When Rb2VCl3F (Immm, #71) is calculated with HSE06 hybrid DFT (remark: not the ground state), the lattice constant a is 4.228 Å, the lattice constant b is 5.100 Å, the lattice constant c is 16.70 Å, the density is 3.203 g/cm³, the mean distance to the nearest neighbour is 2.616 Å and the shortest distance between two atoms is 2.114 Å.
We ran HSE06 hybrid DFT on Zn replacing Ga (site 1 of 2) in gallium aluminum nitride (Ga3Al2N5) (Imm2, #44) (1 in 15) and found that its calculated widest gap near the Fermi level is 3.579 eV and its calculated gap between filled and empty levels is 0.000 eV. As measured, Al0.4Ga0.6N (alloy, wurtzite, P63mc) has a band gap of 4.22 eV (film, 295 K, optical transmission).